[DFT-PBEsol] potassium dithiomolybdate (space group C2/c), (0 0 1)-oriented surface, 12.3 Å thin film: calculated lowest direct band-gap energy E_dir = 2.340 eV
[DFT-r2SCAN] Mg2PbS3 (space group P-3m1): calculated lowest direct band-gap energy E_dir = 2.446 eV
[r²SCAN+rVV10] TlCuSe (space group P4/nmm), sheet, 2 layers: calculated lowest direct band-gap energy E_dir = 1.044 eV
[HISS+SOC] AgPbAsS3 (space group P21/c): calculated lowest direct band-gap energy E_dir = 2.094 eV
[HSE12] Al1 In2 N3 (space group I-4m2), (1 0 0)-oriented surface, 5.1 Å thin film: calculated lowest direct band-gap energy E_dir = 1.752 eV
[HSE06+D3(BJ)] S6 Sn1 Ti1 Zr1 (space group R3), nanosheet, 1-layer: calculated lowest direct band-gap energy E_dir = 1.891 eV
[HSEsol] Al4 As1 P1 Sb2 (space group Cm), (0 1 0)-oriented surface, 6.2 Å thin film: calculated lowest direct band-gap energy E_dir = 0.737 eV
[DFT-HSE06] barium orthosilicate (space group P2_1/m), (0 1 0)-oriented surface, 14.2 Å thin film: calculated lowest direct band-gap energy E_dir = 4.807 eV
[HISS] CaWO4 (space group I41/a), (101) surface, 4.7 Å film: calculated lowest direct band-gap energy E_dir = 7.414 eV
[HSE12] NaAsS2 (space group C2/c), (001) surface, 5.5 Å film: calculated lowest direct band-gap energy E_dir = 2.302 eV; vs experimental value: bulk NaAsS2 (P21/c): band gap 2.23 eV
[DFT-r2SCAN] Br2 Cl4 Rb2 Ti1 (space group I4/mmm), (1 0 1)-oriented surface, 11.7 Å thin film: calculated lowest direct band-gap energy E_dir = 2.167 eV
[HISS] Mg1 S2 Te1 Zn2 (space group Imm2): calculated lowest direct band-gap energy E_dir = 2.645 eV